Computed values

Formula & Space group & System & Theory & Remark & Result & observed \\
\hline
LiAg₂VS₃Se & #8 & - & r2SCAN & without LO-TO splitting & highest zone-center phonon frequency 459 cm⁻¹ & - \\
CuTaF₆ & #132 & - & PET-MAD-S 1.6 (machine-learned potential) & - & lowest optical phonon at the zone centre (negative if imaginary) -47.10 cm⁻¹ & - \\
NbMo₂Se₄Te₂ & #187 & - & r2SCAN+D3(BJ) & - & volume 23 Å³ per atom & - \\
Cu₂ZnGaTe₄ & #82 & - & HSE06 & - & density of states within about 0.2 eV of the Fermi level 0.401 states/eV per atom & - \\
IrNi₅ & #65 & - & PBEsol+DMFT & - & largest lasting moment of a d shell in the paramagnet 0.216 μB; largest instantaneous moment of a d shell 1.054 μB; mass enhancement of the quasiparticles 1.657 & - \\
Mg2Cu4SiGeS6Se2 & Cm & at 10 GPa & r2SCAN & - & longest distance from Mg to its first shell of neighbours 2.487 Å; change in volume -9.958 % & - \\
SnC2O4 & C2/c & - & vdW-DF-cx & - & theoretical band gap 2.5 eV & - \\
Ti₂Fe₂RhPtAl₂ & #115 & - & v2-sregTM & doubtful & density of states within about 0.2 eV of the Fermi level 0.367 states/eV per atom; spin polarisation near the Fermi level 99.19 %; largest spin moment on one atom 0.902 μB & - \\
Cs₂KRhCl₆ & #225 & - & PET-OMat-S (machine-learned potential) & - & longitudinal speed of sound in a polycrystal 3.037 km/s; transverse speed of sound in a polycrystal 1.627 km/s; elastic Debye temperature 171.3 K & - \\
BaCuGa2 & Cmcm & - & PBEsol & - & volume 22 Å³ per atom & - \\
ordered Ba₀.₇₅Ca₀.₂₅Te₀.₅Se₀.₅ & #6 & - & PET-MAD-S 1.6 (machine-learned potential) & - & energy relative to the Cmmm order -37.25 meV/atom & - \\
RhSn₂ & #64 & +1% uniaxial strain parallel to [100] & HSE06 & - & volume 20 Å³ per atom & unstrained RhSn2 (I4/mcm): volume 19.25 Å³/atom (diffraction) \\
Cd₃W₂N₆ & #139 & - & r2SCAN & - & density of states within about 0.4 eV of the Fermi level 0.108 states/eV per atom & - \\
β-barium borate & - & -2% uniaxial strain parallel to [0001] & PBEsol & - & volume 13 Å³ per atom & unstrained BaB2O4 (R3c): volume 13.92 Å³/atom (323 K, diffraction) \\
magnesium hydride (MgH₂) & #62 & - & MACE-MPA-0 (machine-learned potential) & - & volume 8 Å³ per atom & MgH2 (P42/mnm): volume 10.27 Å³/atom (diffraction) \\
CdBi₂S₄ & #166 & - & PET-MAD-S 1.6+D3(BJ) (machine-learned potential) & - & volume 24 Å³ per atom & - \\
Sc₂MnS & #63 & - & r2SCAN & - & volume 18 Å³ per atom & - \\
FeAl₅Cd & #40 & - & optPBE-vdW & - & volume 16 Å³ per atom & - \\
ordered Ga₁.₇₅Al₀.₂₅NP & #156 & - & LDA & doubtful: it includes the strain energy of another functional's geometry & formation energy -0.4 eV per atom & - \\
Sc2InGaN4 & Ima2 & - & OFR2 & - & theoretical smallest direct gap 1.999 eV & - \\
Mg₂CdS₂Te & #156 & - & SevenNet-0 (machine-learned potential) & - & shear modulus (Hill average) 17.86 GPa; Young's modulus (Hill average) 48.70 GPa; elastic constant C11 81.29 GPa; elastic constant C12 52.37 GPa; elastic constant C13 42.28 GPa; elastic constant C33 97.12 GPa & - \\
BaBi₂O₄ & #63 & - & PBEsol & - & formation energy -1.7 eV per atom & - \\
Ba₃FeSn₂O₉ & #164 & P = 2.5 GPa & PBEsol & - & volume 13 Å³ per atom & - \\
orthorhombic perovskite cadmium titanium oxide & #62 & +1.6% uniaxial strain parallel to [001] & PBEsol & - & median energy of the optical transitions 4.635 eV; energy relative to the unstrained cell 1.948 meV/atom; uniaxial stress, positive in tension 3.772 GPa & - \\
ordered Fe₂NiIn₀.₅Ga₀.₅ & #115 & lattice parameters set to Fe₄Ni₂AlGa values & PBEsol & - & theoretical band gap 0.0 eV & - \\
YCu2Al3 & P6/mmm & - & PBEsol & - & density of states within about 0.2 eV of the Fermi level 0.264 states/eV per atom; shear modulus (Hill average) 75.39 GPa; Young's modulus (Hill average) 183.3 GPa; elastic constant C11 193.1 GPa; elastic constant C12 52.16 GPa; elastic constant C13 65.25 GPa & - \\
C₂₄H₂₂N₂O₄ & #2 & - & HSE06+D3(BJ) & - & theoretical band gap 2.5 eV & - \\
stannite Cu2ZnGeSe4 & I-42m & +2.25% biaxial strain in the (110) plane & r2SCAN & - & volume 22 Å³ per atom & unstrained Cu2ZnGeSe4 (I-42m): volume 21.73 Å³/atom (diffraction) \\
Hf₄Ni₄BiSb₃ & #38 & - & r2SCAN+D3(BJ) & - & density 10.16 g/cm³; mean distance to the nearest neighbour 2.565 Å & - \\
α-Si3N4 & P31c & +3.6% shear strain between [0001] and [11-20] & PBEsol & - & energy relative to the unstrained cell 5.265 meV/atom; shear stress 4.450 GPa & - \\
Pb₂BiInS₅ & #36 & - & HSE06 & - & theoretical smallest direct gap 2.349 eV & - \\
LuFeNO & #123 & - & r2SCAN & - & volume 12 Å³ per atom & - \\